DFT results

Q: What does DFT (r2SCAN) give for a (211)-oriented Cr3Si-type GeV$_{3}$ surface?
A: The surface energy is 2.39 J m-2.

Q: What does r2SCAN+rVV10 give for hexagonal Tc$_{2}$Y in P6$_{3}$/mmc?
A: The bulk elastic modulus is 179 GPa.

Task: estimate the r2SCANh result for tetragonal Be$_{16}$Ge$_{7}$P$_{32}$Si$_{8}$Ti in I-4.
Answer: magnetic moment 0.00 μB/atom

Task: estimate the DFT (r2SCAN) result for inverse spinel Mg$_{2}$O$_{4}$Sn in Imma.
Answer: r2SCAN electronic dielectric constant 3.24

Task: estimate the DFT (r2SCAN) result for orthorhombic ClF$_{3}$NaSb in Pbca.
Answer: magnetic moment 0.00 μB/atom

Task: estimate the r2SCAN+rVV10 result for a (20-21)-oriented hexagonal AlN$_{2}$Zr$_{3}$ surface in P6$_{3}$/mmc.
Answer: surface energy 2.03 J m-2

Q: What does DFT (r2SCAN) give for monoclinic I$_{3}$LiPb in P2$_{1}$/m?
A: The r2SCAN electronic dielectric constant is 4.64.

Task: estimate the r2SCAN+rVV10 result for tetragonal Cu$_{4}$RbSe$_{3}$ in P4/mmm.
Answer: elongation of the equilibrium crystal shape 1, flatness of the crystal's equilibrium form 1.155, average surface energy γ$_{avg}$ of the Wulff particle 0.40 J m-2, formation energy at a particle size of 5 nm -0.384 eV/atom and Wulff shape sphericity Ψ 0.90

Task: estimate the DFT (r2SCAN) result for orthorhombic Au$_{3}$Hf in Pmmn.
Answer: elongation of the equilibrium crystal shape 1.1, flatness of the crystal's equilibrium form 1.14, relative area of the most exposed facet family in the Wulff construction 28 %, average surface energy γ$_{avg}$ of the Wulff particle 1.36 J m-2, formation energy at a particle size of 5 nm -0.312 eV/atom and Wulff shape sphericity Ψ 0.95

Q: What does r2SCAN+rVV10 give for VTeSe in P3m1?
A: The ΔH$_{f}$ is -0.65 eV/atom.

Q: What does DFT (PBEsol) give for cubic Bi$_{3}$Sr$_{4}$ in I-43d?
A: The volume per atom is 36.1 Å3/atom.
Measurements on Bi3Sr4 (I-43d) find a volume of 36.81 Å³/atom (diffraction).

Q: What does DFT (r2SCAN) give for cubic AuTi$_{6}$Zn in Fm-3m?
A: The ΔH$_{f}$ is -0.18 eV/atom.

Q: What does r2SCAN+rVV10 give for Suzuki-type Br$_{8}$Li$_{6}$Mg in Fm-3m?
A: The calculated bandgap is 5.54 eV.

Q: What does DFT (r2SCAN) give for a (100)-oriented tetragonal Ge$_{3}$NiSr surface in I4mm (no spin)?
A: The electron work function is 3.77 eV.

Q: What does r2SCAN+rVV10 give for a (010)-oriented monoclinic O$_{9}$P$_{2}$Te$_{2}$ surface in Cc (remark: a learned potential puts a cut that couldn't be used 0.10 J/m² lower)?
A: The semi-local DFT electron affinity (EA) is 4.08 eV and the depth of the valence band maximum below the vacuum level in semilocal DFT is 8.40 eV.

Task: estimate the DFT (r2SCAN) result for a (100)-oriented monoclinic CKO$_{3}$Rb surface in C2/c.
Answer: surface energy 0.40 J m-2

Task: estimate the r2SCAN+rVV10 result for Cu2Al2Te3Se in C2.
Answer: bulk elastic modulus 62 GPa

Q: What does DFT (r2SCAN) give for a (101)-oriented tetragonal NNi$_{2}$Si$_{2}$Sr surface in I4/mmm (no spin)?
A: The surface energy is 1.38 J m-2.

Task: estimate the r2SCAN+U result for β-O$_{7}$V$_{2}$Zn$_{2}$ in C2/m.
Answer: E$_{f}$(V_O) at the surface 2.71 eV

Task: estimate the BEEF-vdW result for orthorhombic CoGa$_{2}$Gd in Cmmm.
Answer: calculated bandgap 0.00 eV

Task: estimate the r2SCAN+rVV10 result for trigonal InSbSn in P3m1.
Answer: magnetic moment 0.00 μB/atom

Task: estimate the r2SCAN+U result for a (120)-oriented triclinic CuNi$_{9}$O$_{10}$ surface in P-1.
Answer: E$_{ads}$(H) on an anion 0.01 eV

Q: What does hybrid DFT (HSE06) give for monoclinic CaO$_{6}$V$_{2}$ in C2/m?
A: The calculated lowest direct bandgap is 4.24 eV.

Q: What does hybrid DFT (HSE06) give for Rb2Nb3Cl9 in C2/m?
A: The calculated lowest direct bandgap is 1.60 eV and the calculated band gap including spin-orbit coupling is 1.57 eV.